Calculated properties

Ag2 O4 Si1 Zn1 (Pc), (001) plane strained biaxially by +3% by HSE → calculated E_g (direct) 2.200 eV, E(ε) − E(0) 8.446 meV atom⁻¹, average in-plane stress (tensile positive) 3.458 GPa
Al2 N5 Sc3 (R3̄m) by BLYP → calculated E_g (direct) 1.624 eV
RbKAuAs (P21/m), -0.75% biaxial strain in the (010) plane by DSH → calculated E_g (direct) 2.042 eV
6H-silicon carbide (P6₃mc), (112̄0) plane strained biaxially by +1% by HSE → calculated E_g (direct) 4.069 eV [observed: unstrained SiC (cubic, F-43m): smallest direct gap 6.0 eV (300 K)]
Be1 Cd1 Se2 (P4̄m2), (001) plane strained biaxially by +0.5% by B3PW91 → calculated E_g (direct) 2.824 eV
magnesia by GW (G₀W₀@LDA) → calculated E_g (direct) 7.513 eV [observed: band gap 7.7 eV (approximate)]
Ag2 O6 P1 V1 (C2/m), pressure: 4 GPa by DD-RSH-CAM+SOC → calculated E_g (direct) 4.589 eV
Bi2S2Te (C2/m), +1.5% uniaxial strain along [100], other dimensions held by r2SCAN+D3(BJ) → calculated E_g (direct) 1.449 eV
Ca5SSe4 (Immm) by HISS → calculated E_g (direct) 3.749 eV
Al1 Ga1 N2 (P4/nmm), pressure: 5 GPa by HSE → calculated E_g (direct) 3.842 eV
Mg2HgZnSe4 (P3m1), on the lattice of Mg2HgZnS4 by r²SCAN → calculated E_g (direct) 1.437 eV
K4H2ClBr (P2/m), +1.5% biaxial strain in the (001) plane by LDA → calculated E_g (direct) 3.260 eV
Ca2 I2 Te1 (R3̄m), in the Sr₂TeI₂ lattice by optB88-vdW → calculated E_g (direct) 3.132 eV
Ba1 C1 F1 (C2/m), (001) plane strained biaxially by +2.4% by HSE → calculated E_g (direct) 4.682 eV
N1 O1 Ta1 (C2/m), (001) plane strained biaxially by -0.8% by HSE → calculated E_g (direct) 3.675 eV [observed: unstrained N1 O1 Ta1 (C2/m): smallest direct gap 2.59 eV (powder, optical)]
FrInTe2 (P63/mmc) by HSE → calculated E_g (direct) 1.234 eV
Cu1 F2 Na1 (P6₃/mmc) by HSE → calculated E_g (direct) 2.339 eV
Sb2S2Se (R-3m), -2.25% biaxial strain in the (0001) plane, other dimensions held by PBE0-1/3 → calculated E_g (direct) 1.778 eV [observed: Sb2S2Se (alloy, Pnma): band gap 1.42 eV (film, optical transmission)]
C2 N2 S2 Zn1 (C2/m) by HISS → calculated E_g (direct) 5.190 eV
silicon monosulfide (Cmc2₁) by HSE → calculated E_g (direct) 0.947 eV
Sn5SSe3Te (R3m), +1.5% uniaxial strain along [0001] by HSE → calculated E_g (direct) 0.376 eV, E(ε) − E(0) 0.527 meV atom⁻¹, σ_uniaxial (tensile > 0) 0.366 GPa
In4Sb3P (Cm), +2% uniaxial strain along [001], other dimensions held by HISS → calculated E_g (direct) 0.260 eV, E(ε) − E(0) 3.965 meV atom⁻¹, σ_uniaxial (tensile > 0) 1.899 GPa
magnesium metavanadate (C2/m), (010) plane strained biaxially by -1.6% by GLLB-SC → calculated E_g (direct) 4.543 eV
β-NaFeO2-type magnesium silicon nitride, (001) plane strained biaxially by +1.6% by r²SCAN → calculated E_g (direct) 4.934 eV [observed: MgSiN2 (Pna21): smallest direct gap 6.35 eV (film, optical transmittance)]